First-principles data

Q: What does DD-r2SCANH give for CaBe(CO3)2 [C2]?
A: The computed electronic band gap is 9.94 eV.

Task: estimate the r²SCAN result for K2NaRuO4 [P2/c].
Answer: enthalpy of formation -1.51 eV atom⁻¹

Task: estimate the r²SCAN result for Co7Ni [Im-3m].
Answer: net magnetic moment μ 1.78 μB/atom

Task: estimate the r²SCAN result for Ba2MnO2(CO3) [Pmc21].
Answer: enthalpy of formation -2.38 eV atom⁻¹

Q: What does PBEsol give for Pa2OsAs [R-3m]?
A: The constant-volume pressure rise per kelvin at 300 K from DFT-PBEsol is 2.56 MPa/K.

Q: What does r2SCAN+rVV10 give for HBr2 [C2/m]?
A: The cell volume per atom is 24.8 Å^3/atom.

Task: estimate the r²SCAN result for UPtAs [P3m1].
Answer: mass density 13.45 g/cm³, formation energy with respect to competing phases -21 meV per atom, cohesive energy (E_coh) 5.69 eV atom⁻¹ and DOS at E_F 0.77 per eV per atom

Q: What does r²SCAN give for RhIrO4 [Cmm2] (remark: the magnetic order is undecided)?
A: The maximum magnetic moment on an individual atom is 0.21 μB, the magnetisation μ_0M is 0.06 T, the absolute value of the spin polarization at E_F is 25 % and the E(lowest non-FM order) − E(FM) is -2 meV per magnetic atom.

Q: What does r²SCAN give for AgMn2FeSe4 [Pmn21]?
A: The enthalpy of formation is -0.63 eV atom⁻¹.

Q: What does r2SCAN+rVV10 give for rock salt SnTe [Fm-3m]?
A: The net magnetic moment μ is 0.00 μB/atom.

Q: What does HSE06 give for RbCuHfS3 [Cmcm]?
A: The computed smallest direct band-gap energy E_g,dir is 1.65 eV.
In experiments on RbCuHfS3 (Cmcm), the band gap is 1.7 eV (powder, diffuse reflectance).

Q: What does r²SCAN give for NbVO4 [Cmmm]?
A: The net magnetic moment μ is 0.00 μB/atom.